Compound & Symmetry & System & Theory & Result & experiment \\
\hline
Ag$_2$CdSiS$_4$ & #7 & temperature: 600, bands: hse06, carriers: electrons, doping: 19 & AMSET without the carriers' screening of phonons (r2SCAN's bands fitted to HSE06's, with spin-orbit coupling) & Seebeck coefficient calculated with AMSET at 600 K and an electron concentration of 10¹⁹ cm⁻³ -209 μV/K; AMSET power factor at 600 K and optimal electron doping 3.7 μW/(cm K²); maximum n-type power factor along the best axis at 600 K (AMSET) 4.0 μW/(cm K²); n-type power factor anisotropy at 600 K (AMSET, best-axis peak over worst-axis value at the same doping) 1.1; peak n-type ZT at 600 K with an assumed lattice thermal conductivity 0.19 & - \\
CsAg$_6$Cl$_{12}$ & #148 & - & r2SCAN+rVV10 & rigidity modulus 8 GPa; tensile modulus 21 GPa & - \\
Tl$_3$TaO$_4$ & #176 & - & r2SCANh & static dielectric constant ε$_0$ 19.3 & - \\
cristobalite-type BAsO$_4$ & #82 & - & r²SCAN & atomic volume 11.5 Å3/atom & volume = 11.26 Å³/atom (diffraction) \\
cubic Mg$_2$Ge & - & - & r²SCAN & atomic volume 21.5 Å3/atom & - \\
Ge4SbTe5 & Immm & - & r2SCAN+rVV10 & net magnetic moment μ 0.00 μB/atom & - \\
LiMnCl$_3$ & #12 & - & HSE06 & dominant Raman peak frequency from the HSE06 hybrid functional 235 cm-1; HSE06 Raman efficiency of the most intense line above 50 cm⁻¹ 25.6 10⁻⁹ per cm and steradian; HSE06-calculated total Raman efficiency S$_{tot}$ for shifts above 50 cm⁻¹ without LO lines 100.3 10⁻⁹ per cm and steradian; strongest-peak-to-total Raman area ratio A$_{peak}$/A$_{total}$ (HSE06) 26 %; HSE06 maximum zone-center phonon frequency without the non-analytical term correction 297 cm-1 & - \\
ZrO$_2$(110) surface & #12 & - & r²SCAN & surface energy 0.92 J m⁻² & ZrO2 (amorphous): mean surface energy = 0.5 J/m² (surface in air, drop solution calorimetry) \\
Heusler Co$_2$TiSi & - & - & r²SCAN & formation energy per atom -0.69 eV atom⁻¹ & formation enthalpy = -0.636 eV per atom (give or take 0.018, at 298 K, by direct synthesis calorimetry) \\
mu-Nb$_6$Fe$_7$ & - & - & r²SCAN & atomic volume 14.5 Å3/atom & - \\
Sr$_4$MnTiO$_8$ & #65 & - & r2SCAN+U & atomic volume 13.2 Å3/atom & - \\
CuGa$_5$Se$_8$(001) surface & #111 & - & r²SCAN & IP 5.51 eV & - \\
wurtz-stannite Cu$_2$MgSiSe$_4$ & - & - & an optimally tuned hybrid (PBE-based, with a spin-orbit correction) & calculated direct–fundamental bandgap difference (optimally tuned hybrid functional) 0.00 eV & - \\
Hg2CdTe3 & Cc & - & r²SCAN & rigidity modulus 14 GPa; tensile modulus 37 GPa & - \\
Ba$_4$ZrN$_4$ & #2 & - & r²SCAN & κ$_L$ along a at 300 K (BTE, r2SCAN) 1.11 W/m-K; lattice thermal conductivity along the b axis at 300 K (BTE, r2SCAN) 0.95 W/m-K; lattice contribution to the c-axis thermal conductivity at 300 K from Boltzmann transport theory at the r2SCAN level 1.05 W/m-K; cutoff MFP giving half of the total lattice thermal conductivity at 300 K by the BTE with the r2SCAN meta-GGA 6.9 nm; mean κ$_{lat}$ at 300 K with no phonon–isotope scattering (r2SCAN phonon BTE) 1.05 W/m-K; four-phonon scattering rate of heat-carrying phonons normalized to their total rate at 300 K (Boltzmann equation, r2SCAN functional) 20.5 % & - \\
BaCr2(P2O7)2 & P-1 & (010) surface & r2SCAN+U & IP 5.92 eV & - \\